Calculated properties

SrCaPt2Ga (space group Imm2); rev-vdW-DF2 (remark: doubtful: it includes the strain energy of another functional's geometry); formation energy per atom -0.90 eV/atom
Mo2Ru (space group I4/mmm), on the lattice of Ta2Ru; BEEF-vdW; electronic DOS in a window of about ±0.2 eV centered on the Fermi energy 1.434 states/eV per atom; average v_F 3.569 10⁵ m/s; Drude plasma energy ħω_p averaged over directions 6.298 eV; unscreened plasma energy in the basal plane 6.571 eV; intraband plasma frequency ω_p (E ∥ c) 5.713 eV; directionally averaged resistivity–mean free path product 5.512 10⁻¹⁶ Ω m²
Ta₂S₅ (space group Cmmm, #65); HISS; lowest ω_opt(Γ) (< 0 if imaginary) -248.8 cm^-1
AuCuInGaTeSe₃ (space group P1, #1); PET-OMat-S (machine-learned potential); mean atomic volume 26.9 Å3/atom
PtAg3 (space group P63/mmc); PET-OMAD-S (machine-learned potential) (remark: without LO-TO splitting); top zone-centre optical mode 191 cm^-1
LiZrSe₂ (space group P3̄m1, #164); PET-MAD-S 1.6 (machine-learned potential); formation energy per atom -1.57 eV/atom
AgTlTe₂ (space group C2/m, #12); PET-MAD-S 1.6 (machine-learned potential); mean atomic volume 28.4 Å3/atom; vs experiment: AgTlTe2 (I-4m2): volume 29.23 Å³/atom (diffraction)
ScHfMo₄ (space group F4̄3m, #216), at 10 GPa; LDA; electronic DOS in a window of about ±0.2 eV centered on the Fermi energy 0.687 states/eV per atom